DFT results

crystal  symmetry  functional  remark  result  measured
Rb2SrOsO6  Fm-3m  r²SCAN  -  arithmetic mean of the Voigt and Reuss shear moduli 42.53 GPa; VRH Young's modulus 108.5 GPa; second-order elastic constant C11 172.3 GPa; second-order elastic constant C12 34.32 GPa; second-order elastic constant C44 30.44 GPa  -
Ta-Pt-Cu compound TaPt2Cu  Pmmm  PET-OMat-S (machine-learned potential)  -  arithmetic mean of the Voigt and Reuss shear moduli 92.26 GPa; VRH Young's modulus 244.1 GPa; Poisson's ratio (Voigt–Reuss–Hill average) 0.323; longitudinal wave velocity of the polycrystalline aggregate 4.506 km s⁻¹; polycrystalline transverse sound velocity 2.304 km s⁻¹; Debye temperature from elastic constants 310.5 K  -
yttrium orthotantalate  I41/amd  PET-MAD-S 1.6+D3(BJ) (machine-learned potential)  -  arithmetic mean of the Voigt and Reuss shear moduli 48.11 GPa; VRH Young's modulus 129.3 GPa; second-order elastic constant C11 245.3 GPa; second-order elastic constant C12 72.39 GPa; second-order elastic constant C13 82.66 GPa; second-order elastic constant C33 276.8 GPa  YTaO4 (P2/c): Young's modulus 182 GPa (film, nanoindentation)
cadmium tin diarsenide  P-4m2  PET-OMAD-S (machine-learned potential)  -  arithmetic mean of the Voigt and Reuss shear moduli 22.34 GPa; VRH Young's modulus 58.79 GPa; second-order elastic constant C11 84.53 GPa; second-order elastic constant C12 31.02 GPa; second-order elastic constant C13 43.63 GPa; second-order elastic constant C33 73.69 GPa  CdSnAs2 (I-42d): Young's modulus 75 GPa
CuHg2GaTe3S  P1  GGA-PBEsol  -  arithmetic mean of the Voigt and Reuss shear moduli 19.73 GPa; VRH Young's modulus 52.57 GPa; maximum zone-centre phonon frequency ω_max of the modelled cell 312.4 cm^-1; E_mix (ref. CuHg2GaTe4 and CuHg2GaS4, both I-4) 16.46 meV per atom; Poisson's ratio (Voigt–Reuss–Hill average) 0.332; longitudinal wave velocity of the polycrystalline aggregate 3.334 km s⁻¹  -
Zn4S3Te  Cm  GGA-PBEsol  -  arithmetic mean of the Voigt and Reuss shear moduli 29.99 GPa; VRH Young's modulus 78.42 GPa; Poisson's ratio (Voigt–Reuss–Hill average) 0.307; longitudinal wave velocity of the polycrystalline aggregate 4.769 km s⁻¹; polycrystalline transverse sound velocity 2.515 km s⁻¹; Debye temperature from elastic constants 302.3 K  -
magnesium indium carbide (Mg6In2C)  P4/mmm  GGA-PBEsol  -  arithmetic mean of the Voigt and Reuss shear moduli 37.57 GPa; VRH Young's modulus 90.76 GPa; second-order elastic constant C11 96.04 GPa; second-order elastic constant C12 37.08 GPa; second-order elastic constant C13 29.87 GPa; second-order elastic constant C33 82.57 GPa  -
hafnium niobium molybdenum nitride (HfNbMo2N4)  P3m1  GGA-PBEsol  -  arithmetic mean of the Voigt and Reuss shear moduli 147.6 GPa; VRH Young's modulus 385.6 GPa; second-order elastic constant C11 565.1 GPa; second-order elastic constant C12 226.7 GPa; second-order elastic constant C13 204.9 GPa; second-order elastic constant C33 579.3 GPa  -
Hf-Cr-Mn compound Hf2Cr3Mn  R-3m  PET-OMat-S (machine-learned potential)  -  arithmetic mean of the Voigt and Reuss shear moduli 63.25 GPa; VRH Young's modulus 170.5 GPa; second-order elastic constant C11 271.6 GPa; second-order elastic constant C12 142.0 GPa; second-order elastic constant C13 146.7 GPa; second-order elastic constant C33 262.5 GPa  -
RbK4F5  C2/m  HSE  -  arithmetic mean of the Voigt and Reuss shear moduli 16.72 GPa; VRH Young's modulus 42.36 GPa; Poisson's ratio (Voigt–Reuss–Hill average) 0.267; longitudinal wave velocity of the polycrystalline aggregate 4.343 km s⁻¹; polycrystalline transverse sound velocity 2.450 km s⁻¹; Debye temperature from elastic constants 298.5 K  -
BaRuIn3  Pm-3m  SevenNet-0 (machine-learned potential)  -  arithmetic mean of the Voigt and Reuss shear moduli 15.46 GPa; VRH Young's modulus 43.11 GPa; second-order elastic constant C11 121.0 GPa; second-order elastic constant C12 41.05 GPa; second-order elastic constant C44 7.15 GPa; Poisson's ratio (Voigt–Reuss–Hill average) 0.394  -
La2AuGe  Amm2  PET-OMat-S (machine-learned potential)  -  arithmetic mean of the Voigt and Reuss shear moduli 22.01 GPa; VRH Young's modulus 58.83 GPa; Poisson's ratio (Voigt–Reuss–Hill average) 0.336; longitudinal wave velocity of the polycrystalline aggregate 3.315 km s⁻¹; polycrystalline transverse sound velocity 1.646 km s⁻¹; Debye temperature from elastic constants 181.2 K  -
Mo-Cu-Ni compound MoCuNi2  I-4m2  MACE-MPA-0 (machine-learned potential)  -  arithmetic mean of the Voigt and Reuss shear moduli 81.91 GPa; VRH Young's modulus 218.2 GPa; second-order elastic constant C11 271.4 GPa; second-order elastic constant C12 187.9 GPa; second-order elastic constant C13 174.3 GPa; second-order elastic constant C33 336.8 GPa  -
lead tin telluride (Pb5SnTe6)  C2/m  GFN1-xTB (tight binding)  -  arithmetic mean of the Voigt and Reuss shear moduli 52.01 GPa; VRH Young's modulus 132.5 GPa; Poisson's ratio (Voigt–Reuss–Hill average) 0.274; longitudinal wave velocity of the polycrystalline aggregate 4.282 km s⁻¹; polycrystalline transverse sound velocity 2.390 km s⁻¹; Debye temperature from elastic constants 257.3 K  -
In3GaNAs3  P3m1  PET-OMat-S (machine-learned potential)  -  arithmetic mean of the Voigt and Reuss shear moduli 26.96 GPa; VRH Young's modulus 70.07 GPa; second-order elastic constant C11 91.97 GPa; second-order elastic constant C12 40.96 GPa; second-order elastic constant C13 35.26 GPa; second-order elastic constant C33 119.2 GPa  -
Na2Zn2GeSn  P-6m2  r²SCAN  -  arithmetic mean of the Voigt and Reuss shear moduli 18.67 GPa; VRH Young's modulus 46.35 GPa; second-order elastic constant C11 106.5 GPa; second-order elastic constant C12 25.93 GPa; second-order elastic constant C13 25.20 GPa; second-order elastic constant C33 18.37 GPa  -
Hf3CB2  I4/mmm  SevenNet-l3i5 (machine-learned potential)  -  arithmetic mean of the Voigt and Reuss shear moduli 123.9 GPa; VRH Young's modulus 310.9 GPa; second-order elastic constant C11 370.4 GPa; second-order elastic constant C12 202.9 GPa; second-order elastic constant C13 50.64 GPa; second-order elastic constant C33 551.3 GPa  -
W-Pt-Ni compound WPtNi  P4/nmm  PET-OMat-S (machine-learned potential)  -  arithmetic mean of the Voigt and Reuss shear moduli 88.00 GPa; VRH Young's modulus 234.4 GPa; second-order elastic constant C11 416.6 GPa; second-order elastic constant C12 128.0 GPa; second-order elastic constant C13 184.0 GPa; second-order elastic constant C33 281.9 GPa  -
lithium hexafluoroniobate  C2/m  GGA-PBEsol  -  arithmetic mean of the Voigt and Reuss shear moduli 12.41 GPa; VRH Young's modulus 26.62 GPa; Poisson's ratio (Voigt–Reuss–Hill average) 0.073; longitudinal wave velocity of the polycrystalline aggregate 3.013 km s⁻¹; polycrystalline transverse sound velocity 2.046 km s⁻¹  -
In2ZnSnN4  Pm  MACE-MPA-0+D3(BJ) (machine-learned potential)  -  arithmetic mean of the Voigt and Reuss shear moduli 53.56 GPa; VRH Young's modulus 141.3 GPa; Poisson's ratio (Voigt–Reuss–Hill average) 0.319; longitudinal wave velocity of the polycrystalline aggregate 5.516 km s⁻¹; polycrystalline transverse sound velocity 2.845 km s⁻¹; Debye temperature from elastic constants 386.9 K  -
Rb4AuI2Cl  P2/m  GGA-PBEsol  -  arithmetic mean of the Voigt and Reuss shear moduli 5.85 GPa; VRH Young's modulus 15.09 GPa; Poisson's ratio (Voigt–Reuss–Hill average) 0.290; longitudinal wave velocity of the polycrystalline aggregate 2.221 km s⁻¹; polycrystalline transverse sound velocity 1.208 km s⁻¹; Debye temperature from elastic constants 114.6 K  -
In-La-Y compound In4LaY  F-43m  PET-OMAD-S (machine-learned potential)  -  arithmetic mean of the Voigt and Reuss shear moduli 31.40 GPa; VRH Young's modulus 80.31 GPa; second-order elastic constant C11 106.8 GPa; second-order elastic constant C12 37.37 GPa; second-order elastic constant C44 29.36 GPa; Poisson's ratio (Voigt–Reuss–Hill average) 0.279  -
Mo-Ir-Cu-Al compound MoIrCuAl3  P2/m  SevenNet-0 (machine-learned potential)  -  arithmetic mean of the Voigt and Reuss shear moduli 44.09 GPa; VRH Young's modulus 118.7 GPa; Poisson's ratio (Voigt–Reuss–Hill average) 0.346; longitudinal wave velocity of the polycrystalline aggregate 5.160 km s⁻¹; polycrystalline transverse sound velocity 2.505 km s⁻¹; Debye temperature from elastic constants 325.7 K  -
Ga3AlP2Sb2  Cmm2  GGA-PBEsol  -  arithmetic mean of the Voigt and Reuss shear moduli 37.96 GPa; VRH Young's modulus 95.44 GPa; Poisson's ratio (Voigt–Reuss–Hill average) 0.257; Vickers hardness (empirical model) 5.732 GPa; longitudinal wave velocity of the polycrystalline aggregate 4.998 km s⁻¹  -
CaGa2Se2Te2  Cccm  PET-OMAD-S (machine-learned potential)  -  arithmetic mean of the Voigt and Reuss shear moduli 17.17 GPa; VRH Young's modulus 43.61 GPa; Poisson's ratio (Voigt–Reuss–Hill average) 0.270; longitudinal wave velocity of the polycrystalline aggregate 3.260 km s⁻¹; polycrystalline transverse sound velocity 1.830 km s⁻¹; Debye temperature from elastic constants 201.1 K  -
CuAgHgGeS3Te  P1  PET-OMat-S (machine-learned potential)  -  arithmetic mean of the Voigt and Reuss shear moduli 19.10 GPa; VRH Young's modulus 50.74 GPa; maximum zone-centre phonon frequency ω_max of the modelled cell 331.0 cm^-1; E_mix (ref. Ag2HgGeS3Te and Cu2HgGeS3Te, both Cm) -0.397 meV per atom; Poisson's ratio (Voigt–Reuss–Hill average) 0.329; longitudinal wave velocity of the polycrystalline aggregate 3.601 km s⁻¹  -
Y-Co-Ni-Sn compound YCo2Ni2Sn  Cmmm  PET-OMat-S (machine-learned potential)  -  arithmetic mean of the Voigt and Reuss shear moduli 61.41 GPa; VRH Young's modulus 157.9 GPa; maximum zone-centre phonon frequency ω_max of the modelled cell 307.8 cm^-1; E_mix (ref. YNi4Sn and YCo4Sn, both Cmmm) 41.94 meV per atom; Poisson's ratio (Voigt–Reuss–Hill average) 0.285; longitudinal wave velocity of the polycrystalline aggregate 5.042 km s⁻¹  -
yttrium scandium indium nitride (YScInN3)  Imm2  PET-OMat-S+D3(BJ) (machine-learned potential)  -  arithmetic mean of the Voigt and Reuss shear moduli 103.2 GPa; VRH Young's modulus 258.0 GPa; Poisson's ratio (Voigt–Reuss–Hill average) 0.250; longitudinal wave velocity of the polycrystalline aggregate 7.021 km s⁻¹; polycrystalline transverse sound velocity 4.051 km s⁻¹; Debye temperature from elastic constants 572.5 K  -
Y3IrCu2Al3  P-62m  PET-OMat-S (machine-learned potential)  -  arithmetic mean of the Voigt and Reuss shear moduli 31.13 GPa; VRH Young's modulus 83.29 GPa; second-order elastic constant C11 121.9 GPa; second-order elastic constant C12 51.49 GPa; second-order elastic constant C13 79.16 GPa; second-order elastic constant C33 110.8 GPa  -
CsMg4P3  P4/mmm  PET-OMat-S (machine-learned potential)  -  arithmetic mean of the Voigt and Reuss shear moduli 18.58 GPa; VRH Young's modulus 46.16 GPa; second-order elastic constant C11 86.16 GPa; second-order elastic constant C12 16.01 GPa; second-order elastic constant C13 10.35 GPa; second-order elastic constant C33 41.03 GPa  -
tetragonal zirconium oxide  -  r²SCAN  -  arithmetic mean of the Voigt and Reuss shear moduli 73.48 GPa; VRH Young's modulus 195.3 GPa; second-order elastic constant C11 378.6 GPa; second-order elastic constant C12 227.9 GPa; second-order elastic constant C13 64.75 GPa; second-order elastic constant C33 303.4 GPa  Young's modulus 200 GPa (tetragonal (Y-TZP), ceramic, yttria-stabilised); ZrO2 (monoclinic, P21/c): shear modulus 96.5 GPa
RuAgZnSn  F-43m  GGA-PBEsol  doubtful: differences from other cells or methods may come from unequal k-meshes, smearings or other settings  arithmetic mean of the Voigt and Reuss shear moduli 21.09 GPa; VRH Young's modulus 60.39 GPa; second-order elastic constant C11 149.9 GPa; second-order elastic constant C12 145.6 GPa; second-order elastic constant C44 60.25 GPa  -